Q: What does HSEsol give for substitutional Ag on the Mg site in monoclinic MgO₃Si (space group C2/m, No. 12) (substitution level 1/6)?
A: The computed largest spacing between adjacent energy levels near the Fermi level is 2.647 eV, the computed gap between the highest occupied and lowest unoccupied levels is 1.438 eV, the total spin magnetic moment of the cell is 0.997 Bohr magnetons and the largest atomic spin magnetic moment is 0.453 Bohr magnetons.
In experiments on undoped MgO3Si (enstatite, Pbca), the band gap is 8.8 eV (300 K, normal-incidence specular reflectance).

Task: estimate the GGA-PBE result for orthorhombic O₂Si(110) surface (space group C222₁, No. 20) (13.0 Å thin film).
Answer: computed E_g (direct) 1.803 eV
Measurements on bulk O2Si (P42/mnm) find an optical gap of 8.75 eV (single crystal, 290 K, optical absorption threshold).

Task: estimate the r²SCAN result for the (11-20) surface of YAlO3 (space group R-3c) (10.6 Å film).
Answer: E_vac − E_CBM 2.05 eV

Q: What does MACE-MPA-0 (machine-learned potential) give for orthorhombic HfO₄W(010) surface (space group Cmmm, No. 65) (6.9 Å thin film)?
A: The surface energy is 0.93 J m-2.

Q: What does LDA give for rhombohedral C₂LiMo(112̄0) surface (space group R3̄m, No. 166) (6.1 Å thin film)?
A: The work function is 4.86 eV.

Task: estimate the GGA-PBEsol result for a neutral missing Si atom (site 2 of 4) in trigonal C₅Si₄Ta (space group P3m1, No. 156) (calculated in a cell of 40 atoms).
Answer: density of states within about 0.4 eV of the Fermi energy 0.237 states/eV per atom

Q: What does GGA-PBE give for rhombohedral Se₃SiZn(112̄0) surface (space group R3c, No. 161) (6.5 Å thin film) (remark: doubtful: the cells may differ in a second way, such as a distortion that only some of them made, so their differences needn't come from the stated change)?
A: The computed E_gap is 0.59 eV.

Q: What does GGA-PBEsol give for a neutral missing Pt atom in cubic Ga₇Pt₃ (space group Im3̄m, No. 229) (calculated in a cell of 40 atoms)?
A: The density of states within about 0.4 eV of the Fermi energy is 0.230 states/eV per atom.